First-principles data

With PET-OMat-S (machine-learned potential), we obtain for ordered Al$_{0.25}$In$_{0.75}$N (Cm, #8) a volume of 14.6 Å³/atom.

With DFT (PBE), we obtain for ZrCoSi (Pnma, #62) a volume of 14.8 Å³/atom.

With Buckingham (force field), we obtain for anatase TiO2 (I41/amd) (-2.4% uniaxial strain along [001]) a volume of 11.2 Å³/atom. Measurements on unstrained TiO2 (I41/amd) find a volume of 11.36 Å³/atom (diffraction).

With WC, we obtain for Li2TaNbO6 (C2) (+1.5% uniaxial strain along [010]) a volume of 12.0 Å³/atom.

With DFT (PBE), we obtain for CdSnO3 (C2/m) a volume of 14.6 Å³/atom.

With DFT (PBE), we obtain for Co2PtPd3Ni6 (Pmm2) a volume of 12.5 Å³/atom.

Calculations on ZrNbO$_4$ (P4/mmm, #123) (uniaxially strained by +0.8% along [001]) with DFT (PBE) yield a volume of 10.8 Å³/atom.

With PET-MAD-S 1.6 (machine-learned potential), we obtain for ordered Ga$_{0.625}$Al$_{0.375}$N (Cm, #8) (Cm ordering, 58% unlike pairs) a volume of 11.0 Å³/atom.

With GFN1-xTB (tight binding), we obtain for ordered InP$_{0.25}$As$_{0.5}$Sb$_{0.25}$ (I$\bar{4}$2m, #121) a volume of 29.1 Å³/atom.

Calculations on ordered Ba$_{0.5}$Sr$_{0.5}$TiO$_3$ (Pm, #6) (uniaxially strained by -1.5% along [100]) with PET-OMAD-S (machine-learned potential) yield a volume of 12.2 Å³/atom.

With CHGNet 0.3.0 (machine-learned potential), we obtain for artroeite (H$_2$PbAlO$_2$F$_3$) (+1.2% equibiaxial strain in (001)) a volume of 11.6 Å³/atom. In the lab, unstrained H2PbAlO2F3 (P-1) shows a volume of 11.03 Å³/atom (diffraction).

Calculations on tetragonal RuHfSr2O6 (P4/mcc) (+2.4% (001) biaxial strain) with MACE-MPA-0 (machine-learned potential) yield a volume of 13.7 Å³/atom.

Calculations on LaYGa$_2$O$_6$ (Fm$\bar{3}$m, #225) with MACE-MPA-0 (machine-learned potential) yield a volume of 11.7 Å³/atom.

With DFT (PBEsol), we obtain for PbSiGe$_2$ (P3m1, #156) a volume of 26.1 Å³/atom.

With rev-vdW-DF2, we obtain for ZrTi$_3$NbN$_5$ (I4mm, #107) (+1.2% equibiaxial strain in (001)) a volume of 10.6 Å³/atom.

Calculations on zinc blende aluminum monophosphide (F$\bar{4}$3m, #216) with MS2 yield a volume of 20.5 Å³/atom.

With MACE-MPA-0+D3(BJ) (machine-learned potential), we obtain for SnSi2C3 (I-4m2) (+2.4% biaxial strain in the (001) plane) a volume of 12.3 Å³/atom.

Calculations on Ni$_3$Zn$_3$GaSb (Amm2, #38) with DFT-LDA yield a volume of 13.2 Å³/atom.

With DFT (PBE), we obtain for RbCuMnS$_2$ (I$\bar{4}$m2, #119) (-1.5% equibiaxial strain in (001)) a volume of 21.7 Å³/atom.

With rev-vdW-DF2, we obtain for fluorite-type lanthanum dihydride (Fm$\bar{3}$m, #225) a volume of 15.0 Å³/atom. In experiments on it, the volume is 15.09 Å³/atom (diffraction).

With PBE+D3(BJ), we obtain for ordered BiSbS$_{0.5}$Te$_{2.5}$ (Pm, #6) (uniaxially strained by +1.5% along [100]) a volume of 31.4 Å³/atom.

Calculations on the tungsten vanadium sulfide WVS4 (P-6m2, #187) with PBE+D3(BJ) yield a volume of 16.9 Å³/atom.

Calculations on InAlO$_3$ (R3c, #161) with DFT (PBEsol) yield a volume of 10.3 Å³/atom.

With DFT (PBEsol), we obtain for TiNiSi4 (R-3m) a volume of 14.4 Å³/atom.